Q: What does r²SCAN give for ZnWN2 [P63/mmc]?
A: The bulk modulus is 289 GPa.

Q: What does r²SCAN+rVV10 give for CuCoIn2Se5 [P1] (remark: the magnetic order is undecided)?
A: The net moment is 0.01 μB per atom.

Task: estimate the HSEsol result for ordered Ge₀.₆₂₅Si₀.₃₇₅O₂ [Cmmm].
Answer: energy of formation -2.21 eV per atom

Task: estimate the r²SCAN+rVV10 result for GaNbMoO7 [Pc].
Answer: energy of formation -2.37 eV per atom

Q: What does r²SCAN give for WFeN₂ [P6₃/mmc]?
A: The density is 11.36 g/cm³, the cohesive energy is 5.88 eV/atom and the states at Fermi level is 0.223 per eV per atom.

Task: estimate the GGA-PBEsol result for GaCr₃ [Pm-3n].
Answer: shear modulus 131 GPa and Young's modulus 332 GPa

Q: What does r²SCAN give for Ni2Zn2H [Cmce]?
A: The energy of formation is -0.08 eV per atom.

Q: What does r²SCAN give for Fe2Rh3Be4Si [P4/mmm]?
A: The shear modulus is 114 GPa and the Young's modulus is 284 GPa.

Q: What does HSE give for Ru₂CaO₆ [P-31m]?
A: The net moment is 0.00 μB per atom.

Q: What does HSE give for NbIr₂Ba₃KO₁₂ [R3m]?
A: The calculated band gap is 1.82 eV.

Q: What does r²SCAN give for ReSc₂ [Pm]?
A: The density is 7.33 g/cm³, the energy above competing phases is 44 meV/atom, the cohesive energy is 5.35 eV/atom and the states at Fermi level is 0.77 per eV per atom.

Task: estimate the r²SCAN result for AgPdFe₂ [P4/mmm].
Answer: density 9.60 g/cm³, energy above competing phases 6 meV/atom, cohesive energy 4.14 eV/atom and states at Fermi level 0.52 per eV per atom

Task: estimate the r²SCAN+U result for Rh₅AlFeCu₅O₁₃ [P3m1].
Answer: gain of the lowest order found, collinear or not, over the try's own 22.7 meV per magnetic atom, gain of a non-collinear order with the crystal held 27.2 meV per magnetic atom, angle between the nearest spins that lie on no one line 120 °, gain of a non-collinear order over the lowest collinear one 22.7 meV per magnetic atom, gain of a non-coplanar order over the lowest flat or collinear one 0.0 meV per magnetic atom and magnetisation with spins free to turn 0.00 T

Task: estimate the r²SCAN result for BeMn₂ [I4/mcm].
Answer: energy of formation -0.08 eV per atom

Q: What does r²SCAN+U give for Ni₄CaO₆ [Cmcm]?
A: The shear modulus is 65 GPa and the Young's modulus is 172 GPa.

Q: What does r²SCAN give for CuFe₂Zr [R3m]?
A: The volume is 14.3 Å³ per atom.

Task: estimate the the free ion's multiplets result for Eu₂CsF₇ [Cmmm].
Answer: free f ion's effective moment at 300 K 3.1 μB

Q: What does r²SCAN+U give for Fe₃SrCsO₆ [Pca2₁]?
A: The net moment is 0.00 μB per atom.

Q: What does HSE give for CuKS [Pnma]?
A: The calculated least direct gap is 2.98 eV.

In experiments on CuSeO4 (Pnma), the ordered moment is 0.9 μB (for Cu, give or take 0.1, at 7.2 K, by neutron diffraction, on a powder).
Q: What does r²SCAN+U+rVV10 give for copper selenate [Pnma]?
A: The largest atomic moment is 0.75 μB, the magnetisation is 0.00 T and the lead of parallel spins over the best other order is -7 meV per magnetic atom.

Q: What does r²SCAN give for Cr₂W [I4/mmm]?
A: The energy of formation is 0.18 eV per atom.

Measurements on C10H8 (P21/c) find a volume of 9.50 Å³/atom (80 K, diffraction).
Task: estimate the r²SCAN+rVV10 result for naphthalene [P2₁/c].
Answer: volume 9.1 Å³ per atom

Q: What does r²SCAN give for the (102) surface of Mn2CuAl [P4/mmm]?
A: The work function is 4.32 eV.

Task: estimate the r²SCAN+rVV10 result for SnZnS [P2₁].
Answer: volume 24.8 Å³ per atom

Task: estimate the r²SCAN result for VSr₂O₄F [P-1].
Answer: energy of formation -3.31 eV per atom

Q: What does r²SCAN+U give for nickel metaborate [C2/c]?
A: The shear modulus is 89 GPa and the Young's modulus is 226 GPa.

Task: estimate the r²SCAN result for Ru₄GeAs₃ [R3].
Answer: volume 15.5 Å³ per atom

Task: estimate the r²SCAN result for Ba4CoS5 [Pca21].
Answer: largest atomic moment 2.23 μB, magnetisation 0.00 T and lead of parallel spins over the best other order -147 meV per magnetic atom

Q: What does r²SCAN+rVV10 give for ScLa₃S₆ [Pnnm] (spin-unpolarized)?
A: The density is 4.64 g/cm³ and the cohesive energy is 6.01 eV/atom.

Task: estimate the r²SCAN+rVV10 result for AgSn2Bi3 [R-3m].
Answer: calculated band gap 0.00 eV

Task: estimate the r²SCAN+U+rVV10 result for ordered MnSn₀.₅Si₀.₅O₃ [Pm].
Answer: energy of formation -2.31 eV per atom

Task: estimate the r²SCAN+rVV10 result for CeNb2Sb4 [Pbcm].
Answer: net moment 0.00 μB per atom